Simulation summary

tetragonal Sn$_{2}$GeSi in P-4m2, -1% biaxial strain in the (001) plane by DFT-PBEsol => energy relative to the unstrained structure 1.792 meV atom⁻¹, half-trace of the in-plane stress tensor (compression negative) -0.964 GPa
tetragonal Sr$_{2}$Ag in I4/mmm by DFT-PBEsol => heat of formation -0.2 eV per atom
monoclinic SrPb$_{2}$O$_{2}$I$_{2}$ in C2/m, +2% biaxial strain in the (001) plane by DD-r2SCANH+SOC => theoretical smallest valence-to-conduction band gap at the same k-point 3.827 eV
trigonal Ga$_{5}$AlP$_{4}$As$_{2}$ in P3m1 by DFT-PBEsol => single-crystal elastic constant C13 30.94 GPa, single-crystal elastic constant C33 171.9 GPa, single-crystal elastic constant C44 40.35 GPa, Poisson's ratio (Hill) 0.238, Vickers hardness (empirical model) 7.021 GPa, longitudinal wave velocity of the polycrystalline aggregate 5.652 km/s
trigonal CaInAlGe$_{2}$ in P3m1 by PET-OMAD-S (machine-learned potential) => B$_{0}$ 52 GPa
cubic HfNb$_{2}$O$_{7}$ in Pa-3, at 2 GPa by DFT-r2SCAN => lowest ω$_{opt}$(Γ) (< 0 if imaginary) 33.63 1/cm, average electronic part of the relative permittivity 3.337, long-wavelength index of refraction (isotropic average) 1.827, refractive index difference n$_{e}$ − n$_{o}$ 0.000
trigonal Li$_{3}$ErBi$_{2}$ in P-3m1 by DFT-HSE06 => average volume per atom 22 Å^3/atom
Ta2VCo3 in R-3m by PBEsol+DMFT => largest long-lived d-shell local moment in the paramagnetic state 0.161 Bohr magnetons, highest instantaneous on-site magnetic moment of the d electrons 1.828 Bohr magnetons, quasiparticle mass renormalisation 1.215
rock-salt BaSe by vdW-DF3-opt1 => theoretical electronic band gap 1.9 eV [measured: band gap 3.42 eV (NaCl structure, 2 K, indirect, X-Gamma)]
cubic Sc$_{3}$InO in Pm-3m by DFT-PBEsol => heat of formation -1.6 eV per atom
trigonal Ta$_{2}$SiGe$_{3}$ in P3m1 by DFT-PBEsol => near-Fermi-level density of states (DOS, window half-width ≈ 0.2 eV) 0.801 states/eV per atom
PtS in P42/mmc, +1% uniaxial strain along [100] by DFT-r2SCAN => cell length c 6.089 Å, ρ$_{calc}$ 10.04 g/cm³, average nearest-neighbour interatomic distance 2.323 Å, shortest Pt nearest-neighbour distance 2.321 Å, d$_{max}$ from Pt to its first coordination shell 2.327 Å, average lateral strain -0.207 % [measured: unstrained PtS (cooperite, P42/mmc): a = 3.47, c = 6.11 Å (298 K, X-ray diffraction), density 10.2 g/cm³ (calculated from X-ray cell)]
tetragonal AlSb in P4$_{2}$/mnm, -0.5% uniaxial strain along [110] by SCAN+rVV10 => average volume per atom 31 Å^3/atom [measured: unstrained AlSb (F-43m): volume 28.86 Å³/atom (diffraction)]
trigonal CGe$_{2}$Si$_{5}$ in P3m1, +2.25% shear strain between [11-20] and [1-100] by MACE-MPA-0 (machine-learned potential) => energy relative to the unstrained structure 1.110 meV atom⁻¹, shear stress τ 0.844 GPa
orthorhombic CsBi$_{2}$F$_{7}$ in Cmmm, at 5 GPa by DFT (LDA) => average volume per atom 18 Å^3/atom
Mg2Zn4S3Se3 in P2/m, on the lattice of Mg2Cd4S3Se3 by DFT-r2SCAN => average nearest-neighbour interatomic distance 2.562 Å, average of the 6 shortest interatomic distances from the Zn site 2.757 Å
Zn2AlNO2 in Cmc21 by DFT-HSE06 => theoretical electronic band gap 3.3 eV
cubic Ca$_{6}$ZrSe$_{2}$S$_{6}$ in Fm-3m by DFT-PBEsol => B$_{0}$ 52 GPa
hexagonal Ta$_{4}$Cr$_{3}$ in P6/mmm, +3.6% uniaxial strain along [0001], other dimensions held by DFT-r2SCAN (remark: without LO-TO splitting) => highest Γ-point phonon frequency 294 1/cm
tetragonal MnCo$_{2}$Sn in P4/mmm by HSEsol => near-Fermi-level density of states (DOS, window half-width ≈ 0.4 eV) 0.403 states/eV per atom, DOS spin polarization near E$_{F}$ -30.07 %, highest spin moment of any atom 3.927 Bohr magnetons [measured: MnCo2Sn (L2_1, Fm-3m): ordered moment 3.6 μB (for Mn)]
tetragonal CdZn$_{2}$S$_{3}$ in I-4m2, +3% biaxial strain in the (001) plane by vdW-DF-cx => average volume per atom 22 Å^3/atom
tetragonal PtCu$_{2}$ in I4/mmm by DFT-PBEsol => near-Fermi-level density of states (DOS, window half-width ≈ 0.2 eV) 0.376 states/eV per atom, average Fermi velocity 7.789 10⁵ m/s, orientationally averaged unscreened plasma frequency 7.082 eV, ab-plane unscreened plasma frequency 7.329 eV, c-axis Drude plasma frequency 6.562 eV, direction-averaged ρλ 8.072 10⁻¹⁶ Ω m²
Nowotny–Juza LiZnAs, at 4.5 GPa by PET-OMat-S (machine-learned potential) => average volume per atom 16 Å^3/atom
TiMo2Ru in Immm by DFT-PBEsol => near-Fermi-level density of states (DOS, window half-width ≈ 0.2 eV) 0.653 states/eV per atom, average Fermi velocity 5.568 10⁵ m/s, modulus of rigidity (Hill average) 115.8 GPa, Young's modulus (Voigt–Reuss–Hill average) 301.1 GPa, orientationally averaged unscreened plasma frequency 6.364 eV, direction-averaged ρλ 7.866 10⁻¹⁶ Ω m²